Simulation summary

Formula & Space group & System & Theory & Remark & Result & lab value \\
\hline
BaSrCaFeO6 & P42/mmc & - & HSE & - & DOS within ~0.4 eV of E$_F$ 0.241 states/eV per atom; spin polarization P close to the Fermi level -99.38 %; maximum local spin moment 2.615 Bohr magnetons & - \\
Rh$_2$MnS$_4$ & Fd-3m, cubic & - & AM05+SOC & - & magnetic moment 0.00 Bohr magnetons per atom & - \\
PbCs$_2$Cl$_2$At$_2$ & I4/mmm, tetragonal & - & GGA-PBEsol & - & C$_{13}$ 4.29 GPa; C$_{33}$ 24.43 GPa; C$_{44}$ 1.06 GPa; Poisson's ratio ν$_H$ in the Hill approximation 0.350 & - \\
FeYSrBaO$_6$ & F-43m, cubic & - & HSE & - & maximum local spin moment 2.829 Bohr magnetons & - \\
Ge$_2$STe$_3$ & P-3m1, trigonal & - & SOGGA & doubtful: it includes the strain energy of another functional's geometry & E$_{form}$ -0.02 eV atom⁻¹ & - \\
XeF$_4$ (xenon tetrafluoride) & I4/m, tetragonal & P = 2 GPa & GW (G₀W₀@PBEsol) & - & calculated band gap 6.92 eV & - \\
W$_7$Nb & P4/mmm, tetragonal & - & HSE & - & calculated band gap 0.00 eV & - \\
La2Ni4CuSi3 & P-4m2 & - & LAK & - & R at 589 nm 53.14 %; index of refraction n for 589 nm light 2.497; Im(ñ) at 589 nm 3.014; index of refraction n for 193 nm light 1.708; Im(ñ) at 193 nm 2.015 & - \\
Sr$_2$TeCl$_2$ & P-3m1, trigonal & - & DD-r²SCANH & - & calculated smallest direct gap 5.034 eV & - \\
SrLiAs & P63/mmc & - & vdW-DF-C09 & - & lowest zone-center optical phonon frequency (negative if imaginary) 74.62 1/cm & - \\
Mo$_2$TiS$_2$Se$_4$ & P3m1, trigonal & - & vdW-DF3-opt1 & - & volume per atom 20.2 A^3/atom & - \\
Ga7As6Sb & R3m & - & BEEF-vdW & - & E$_{form}$ -0.31 eV atom⁻¹ & - \\
Pt$_2$NiCo & P-6m2, hexagonal & same cell size and shape as CoNiCu$_2$ & GGA-PBEsol & - & average nearest-neighbor distance ⟨d$_{NN}$⟩ 2.463 Å; avg. NN distance at the Pt site (12 neighbors) 2.485 Å & - \\
Pb$_4$Ge$_3$Sn & Cmm2, orthorhombic & (100) in-plane biaxial strain of +3% & r²SCAN & - & unit-cell edge length a 8.359 Å; b 9.462 Å; unit-cell edge length c 6.914 Å; crystallographic density D$_x$ 7.078 g/cm^3; average nearest-neighbor distance ⟨d$_{NN}$⟩ 2.678 Å; shortest Sn–X distance (X in the first shell) 2.671 Å & - \\
NbMo3Se2Te6 & P3m1 & - & PET-OMAD-S (machine-learned potential) & doubtful: it includes the strain energy of another functional's geometry & E$_{form}$ -0.40 eV atom⁻¹ & - \\
Sc2Cr2CSi2 & C2/m & - & LAK & - & DOS within ~0.2 eV of E$_F$ 0.325 states/eV per atom & - \\
C6H2B2Cl2Se4 & P-1 & - & DFT-LDA & - & CBM effective mass 1.37 m_0 & - \\
Hf$_2$STe$_3$ & C2/m, monoclinic & +3% (100) biaxial strain, out-of-plane dimension fixed & r²SCAN+D3(BJ) & - & average nearest-neighbor distance ⟨d$_{NN}$⟩ 2.714 Å; shortest Hf–X distance (X in the first shell) 2.537 Å & - \\
Ga$_5$NPAs$_3$ & P1, triclinic & P1 ordered phase, 45% dissimilar pairs & r²SCAN0 & doubtful: it includes the strain energy of another functional's geometry & energy relative to the Cm ordering with 42% unlike pairs 2.137 meV/atom & - \\
Al$_2$Ba$_3$GeSi & Imm2, orthorhombic & - & GGA-PBEsol & - & DOS within ~0.4 eV of E$_F$ 0.526 states/eV per atom & - \\
cubic CsPbCl3 & Pm-3m & -3% biaxial strain in the (001) plane & SCAN & - & volume per atom 34.2 A^3/atom & unstrained CsPbCl3 (Pm-3m): volume 35.22 Å³/atom (diffraction) \\
NiPtCoFe & Pmmm, orthorhombic & - & vdW-DF & - & DOS within ~0.2 eV of E$_F$ 0.706 states/eV per atom; ⟨v$_F$⟩ 3.717 10⁵ m/s; spin polarization P close to the Fermi level -42.65 %; maximum local spin moment 2.818 Bohr magnetons & - \\
AgCu$_2$La$_8$ & C2/m, monoclinic & - & r²SCAN & - & unit-cell edge length a 18.88 Å; b 5.283 Å; unit-cell edge length c 7.130 Å; crystallographic density D$_x$ 6.617 g/cm^3; average nearest-neighbor distance ⟨d$_{NN}$⟩ 2.968 Å; β (conventional cell) 108.1 deg & - \\
TmCsS$_2$ & R-3m, rhombohedral & (0001) in-plane biaxial strain of -1% & GGA-PBEsol & - & strain component in the direction normal to (0001) 0.666 % & - \\